Computed values

According to HSE06, Br2 Cl1 (No. 5) has a calculated smallest direct gap of 2.91 eV.

According to HSE06, Bi1 F7 Hg2 Pb1 (No. 1) has a calculated smallest direct gap of 4.08 eV, a calculated fundamental gap including spin–orbit effects of 3.84 eV, a density ρ of 6.97 g/cc and a signed distance to the hull of all other phases (positive above) of 33 meV per atom.

According to HSE06, As1 Cd1 Ga1 S1 (No. 160) has a calculated smallest direct gap of 1.40 eV.

At the HSE06 level, Ba2 I6 Sr1 (No. 189) shows a calculated smallest direct gap of 3.70 eV.

At the r2SCAN+rVV10 level, Na2PdBr6 (P-31m) shows a calculated smallest direct gap of 0.86 eV.

According to HSE06, H4 N2 O3 W1 (No. 154) has a calculated smallest direct gap of 4.81 eV.

At the HSE06 level, Ag2 Fe1 Ga1 S4 (No. 82) shows a calculated smallest direct gap of 2.00 eV.

At the HSE06 level, antiperovskite Ca3SnO (Pm-3m) shows a calculated smallest direct gap of 0.37 eV.

According to HSE06, Br1 P1 S1 (No. 40) has a calculated smallest direct gap of 3.26 eV.

At the HSE06 level, Bi1 Mn1 Rb1 (No. 129) shows a calculated smallest direct gap of 1.12 eV.

According to r2SCAN+rVV10, Li2SeCl6 (C2) has a calculated smallest direct gap of 3.00 eV.

According to HSE06, bismuth sulfoiodide (BiSI) (No. 156) has a calculated smallest direct gap of 2.64 eV. As measured, BiSI (Pnma) has a smallest direct gap of 1.63 eV (room-temperature photoluminescence peak).